First-principles data

* Be(BF$_{4}$)$_{2}$ (beryllium tetrafluoroborate) (I4$_{1}$22, tetragonal): DFT (r2SCAN) formation enthalpy -3.10 eV per atom
* TlMgY (P6$_{3}$mc, hexagonal): DFT (r2SCAN) formation enthalpy -0.40 eV per atom
* Bi$_{2}$Ba$_{3}$O$_{7}$ (I4/mmm, tetragonal): DFT (r2SCAN) shear modulus 52 GPa, Young's modulus E 133 GPa
* NaCuO$_{2}$ (sodium cuprate(III)) (C2/m, monoclinic): the RPA on formation and cohesion (on PBEsol's orbitals) formation energy in the random phase approximation -1.10 eV per atom, atomisation energy per atom within the random phase approximation (RPA) 3.36 eV per atom
* Rb2NiF4 (I4/mmm): r²SCAN+U ρ$_{calc}$ 4.43 g/cm^3, decomposition energy (negative if stable) -13 meV per atom
* ZnBaGe$_{2}$S$_{6}$ (P1, triclinic): r²SCANh net magnetization 0.00 μB per atom
* TiCrGe (P-62m): r²SCAN+rVV10 net magnetization 0.57 μB per atom
* GaNiSi (I4/mmm, tetragonal): DFT (r2SCAN) formation enthalpy -0.34 eV per atom
* BeFe4S5 (P4/n): r²SCAN+rVV10 calculated energy gap 0.87 eV
* Ni$_{5}$Ba$_{5}$F$_{29}$ (P1, triclinic): r²SCAN+U formation enthalpy -2.70 eV per atom
* Ru$_{2}$La$_{2}$Cl (P$\bar{6}$m2, hexagonal): r²SCAN+rVV10 formation enthalpy -0.89 eV per atom
* TiGeSb (Pnma, orthorhombic): DFT (r2SCAN) ρ$_{calc}$ 7.06 g/cm^3, decomposition energy (negative if stable) 43 meV per atom, cohesive energy (E$_{coh}$) 4.10 eV per atom, Fermi-level density of states 0.52 per eV per atom
* Sn$_{3}$Na$_{2}$Br$_{8}$ (P$\bar{4}$m2, tetragonal): r²SCAN+rVV10 net magnetization 0.00 μB per atom
* Cu2HfTe3 (C2/m): r²SCAN+rVV10 cell volume per atom 24.7 Å³ per atom [expt.: volume 24.42 Å³/atom (diffraction)]
* NiCuO$_{2}$ (P3$_{1}$21, trigonal): hybrid DFT (HSE06) E$_{g}$^HSE06 2.41 eV [expt.: NiCuO2 (phase not stated): band gap 2.4 eV (sol-gel film, grain size 115 nm)]
* CrTiV3N5 (Amm2): DFT (PBE) net magnetization 0.00 μB per atom
* NiCo$_{3}$Fe$_{4}$ (R$\bar{3}$m, rhombohedral), transition: Curie: PBE linear response, mean field mean-field Curie temperature from linear-response theory 2201 K
* CoLa$_{5}$Si$_{4}$ (P$\bar{1}$, triclinic): DFT (r2SCAN) net magnetization 0.00 μB per atom
* LiMn3O6 (P2/m): r²SCAN+U net magnetization 1.00 μB per atom
* Pd$_{3}$Ni$_{2}$Sr (P6/mmm, hexagonal): DFT (r2SCAN) formation enthalpy -0.23 eV per atom
* ZnNd$_{2}$BaS$_{5}$ (I4/mcm, tetragonal): DFT (r2SCAN) formation enthalpy -2.10 eV per atom
* Li2Ga2O(BO3)2 (C2), pair: Ga Li: a learned potential lowest two-atom swap energy from a machine-learned potential (MLIP-relaxed cells, no DFT relaxation) 3.09 eV, machine-learned potential energy difference, lowest competing ordering minus the given structure, in cells relaxed by that potential and not by DFT (smallest cells, or any size if clearly below that structure) 126 meV per atom
* RuSeS (P2$_{1}$3, cubic): DFT (PBE) cell volume per atom 16.5 Å³ per atom
* TiNb$_{2}$O$_{7}$ (titanium niobium oxide) (Cm, monoclinic), start: r²SCAN: G0W0 from r²SCAN minimum direct band gap E$_{g}$ (G0W0 on r2SCAN) 3.95 eV, ΔE$_{g}$ (direct minus fundamental, G0W0 from r²SCAN) 0.26 eV
* Sn$_{2}$KCs (C2/c, monoclinic): DFT (r2SCAN) cell volume per atom 45.5 Å³ per atom
* UBa$_{3}$O$_{6}$ (R$\bar{3}$, rhombohedral): DFT (PBE) net magnetization 0.00 μB per atom
* rhombohedral chromium sesquisulfide: r²SCAN+rVV10 (remark: the magnetic order is undecided) largest atom-resolved magnetic moment 2.63 μB, saturation magnetic polarisation J$_{s}$ 0.00 T, energy change from FM to the most stable non-FM ordering -29 meV per magnetic atom [expt.: ordered moment 1.82 μB (β, for Cr, 4.2 K, Cr III site)]
* BaTe$_{2}$ (barium ditelluride) (I4/mcm, tetragonal): rev-vdW-DF2 ρ$_{calc}$ 5.67 g/cm^3, decomposition energy (negative if stable) 6 meV per atom
* RbPF6 (P63mc): an optimally tuned hybrid with spin-orbit coupling calculated energy gap 14.66 eV
* Os$_{2}$PaSi$_{2}$ (I4/mmm, tetragonal): DFT (PBEsol) Hubbard-I promotion energy of an f electron into empty conduction states 1.2 eV
* GaScF$_{6}$ (Imma, orthorhombic), ISPIN = 1: DFT (r2SCAN) calculated minimum direct energy gap 7.44 eV
* ZnNi$_{2}$B (P2$_{1}$/m, monoclinic): DFT (r2SCAN) cell volume per atom 9.9 Å³ per atom